crystal & space group & system & theory & remark & compression modulus [GPa] & measured \\
\hline
InSc$_{3}$Y$_{2}$P$_{6}$ & Cm & - & PET-OMat-S (machine-learned potential) & - & 85 & - \\
Zn$_{3}$CdS$_{4}$ & P-43m & - & PET-MAD-S 1.6 (machine-learned potential) & - & 70 & - \\
ZnHgTe$_{2}$ & R3m & - & PET-MAD-S 1.6 (machine-learned potential) & - & 43 & - \\
Sc2NbSbO8 & Cm & - & DFT-PBEsol & - & 157 & - \\
NiAl (nickel monoaluminide) & R-3m & started as C2/m & AM05 & - & 160 & NiAl (Pm-3m): bulk modulus 158 GPa \\
stishovite (silicon dioxide) & P4$_{2}$/mnm & at 5 GPa & PET-OMat-S (machine-learned potential) & - & 290 & SiO2 (stishovite, P42/mnm) at ambient pressure: bulk modulus 300 GPa (adiabatic, derived from shock data, shock Hugoniot data) \\
B1 barium monoxide & - & - & WC & - & 78 & bulk modulus 75.4 GPa (rock salt, 298 K, adiabatic, Hill average of single-crystal constants, ultrasonic pulse) \\
Ga$_{3}$AlBa$_{4}$Si$_{4}$H$_{4}$ & P3m1 & - & MACE-MPA-0 (machine-learned potential) & - & 49 & - \\
MgZn2-type Cd$_{2}$Ca & - & - & PET-OMat-S (machine-learned potential) & - & 37 & - \\
NbTiN$_{2}$ & Pmm2 & on the lattice of TiWN2 & PET-MAD-S 1.6 (machine-learned potential) & - & 304 & - \\
CuFeMn$_{2}$Sb$_{2}$ & R3m & - & PET-OMat-S (machine-learned potential) & - & 90 & - \\
2H-carborundum & P6$_{3}$mc & - & DFT-PBEsol & - & 223 & SiC (β (cubic), F-43m): bulk modulus 224 GPa \\
Li$_{4}$AsH & I4$_{1}$/a & - & DFT-PBEsol & - & 29 & - \\
SnIn & P6$_{3}$/mmc & - & PET-OMat-S (machine-learned potential) & doubtful: it relaxed to a cell whose proportions differ from the given one's by over 8% & 41 & - \\
CdGeNBi & P3m1 & - & PET-OMat-S (machine-learned potential) & - & 47 & - \\
w-BN & P63mc & - & vdW-DF-cx & - & 380 & bulk modulus 400 GPa (wurtzite, 300 K) \\
NbTaP$_{2}$ & Imm2 & - & MACE-MPA-0+D3(BJ) (machine-learned potential) & - & 261 & - \\
ThAsTe & P4/nmm & - & PET-OMat-S (machine-learned potential) & - & 71 & - \\
ScGaO3 & R3c & on the lattice of InGaO3 & DFT-PBEsol & - & 152 & - \\
alpha-Sn & Fd-3m & - & rVV10 & - & 35 & bulk modulus 42.5 GPa (semiconducting form) \\
MoRh3 & Pm-3m & on the lattice of NbRh3 & MACE-MPA-0 (machine-learned potential) & - & 232 & - \\
ZrHf$_{2}$CAs & R3m & - & PET-MAD-S 1.6 (machine-learned potential) & - & 123 & - \\
2H-tungsten telluride & - & - & DFT (LDA) & - & 54 & - \\
Pb$_{3}$C$_{2}$Ge & I-4m2 & - & PET-MAD-S 1.6 (machine-learned potential) & - & 63 & - \\